Computed values

TiFeO₃ in R3̄m (in the unit cell of TiRuO₃) was studied in PBEsol+U, where its total magnetic moment per atom equals 0.9 Bohr magnetons per atom.
In experiments on Na2O (Fm-3m), the bulk modulus is 55.6 GPa (synchrotron powder X-ray diffraction in a diamond anvil cell). Na₂O (sodium monoxide) in P4₂/mnm was studied in LDA, where its B_0 equals 48 GPa.
Within r²SCAN, V₃NiCo₄Si₄ in Pm (remark: doubtful) is found to have a density ρ of 6.568 g cm⁻³, an average nearest-neighbor distance ⟨d_NN⟩ of 2.316 angstrom, a cell length a of 5.800 angstrom, a b-axis length of 3.613 angstrom, a lattice parameter c of 6.753 angstrom and a conventional unit cell angle β of 90.90 deg.
Sr₂UNiO₆ in Fm3̄m was studied in HSE, where its calculated energy band gap equals 2.9 eV.
When Ta3B4 (Immm) is measured, the volume is 10.30 Å³/atom (diffraction). Ta3B4 in Immm was studied in r²SCAN, where its volume per atom equals 10 A^3/atom.
YCd₄ in Pmma was studied in HSE, where its volume per atom equals 24 A^3/atom.
As measured, LaCN2Cl (P21/m) has a = 5.33, b = 4.03, c = 7.545 Å (single crystal, 293 K, single-crystal X-ray diffraction, on the paper's own axes). LaCN₂Cl in P2₁/m (under biaxial strain of -1.2% in the (001) plane) was studied in GGA-PBEsol, where its cell length a equals 5.244 angstrom, its b-axis length equals 3.937 angstrom, its lattice parameter c equals 7.543 angstrom, its density ρ equals 4.652 g cm⁻³, its average nearest-neighbor distance ⟨d_NN⟩ equals 1.837 angstrom and its shortest center-to-vertex distance in the Cl coordination polyhedron equals 3.006 angstrom.
Mg₃Y₃RhCuZn in P6̄2c was studied in GGA-PBEsol, where its N(E) within ~0.4 eV of E_F equals 0.718 states/eV per atom and its relative energy vs. P6̄ ordering equals 16.55 meV/atom.
Within HSE06+D3(BJ), C₁₂H₈O₄S₄ in C222₁ (under biaxial strain of +2.4% in the (001) plane) is found to have a calculated energy band gap of 2.5 eV.
Ga₃AlNAs₃ in P3m1 was studied in HSE (remark: doubtful: it includes the strain energy of another functional's geometry), where its ΔH_f equals -0.3 eV/atom.
C₂H₉N₄S₄P in Cc was studied in rVV10, where its calculated min. direct gap equals 2.792 eV.
Within LDA, Pb₂MgSe₃ in Immm (under biaxial strain of +1% in the (001) plane) is found to have a reciprocal of the direction-averaged inverse hole effective mass of 0.180 m_0, a strain energy of 1.646 meV/atom and an average in-plane stress (tensile positive) of 1.070 GPa.
When Co0.25Pt0.75 (Pm-3m) is measured, the saturation moment per atom is 0.7 μB. Within AM05, CoPt₃ in Pm3̄m (all spins aligned parallel) is found to have a total magnetic moment per atom of 0.7 Bohr magnetons per atom.
HfZr₂S₂Te₃Se in P1 was studied in r2SCAN+D3(BJ), where its density ρ equals 5.952 g cm⁻³, its average nearest-neighbor distance ⟨d_NN⟩ equals 2.674 angstrom, its cell length a equals 7.530 angstrom, its b-axis length equals 7.670 angstrom and its lattice parameter c equals 9.956 angstrom.
MgZnGa in I4mm was studied in WC, where its N(E) within ~0.2 eV of E_F equals 0.359 states/eV per atom, its elastic tensor component C11 equals 51.19 GPa, its elastic tensor component C12 equals 69.79 GPa, its elastic tensor component C13 equals 53.18 GPa, its elastic tensor component C33 equals 67.82 GPa and its elastic tensor component C44 equals 15.89 GPa.
NbMo3Se6Te2 in P3m1 (at 6 GPa) was studied in r2SCAN+D3(BJ), where its volume per atom equals 20 A^3/atom.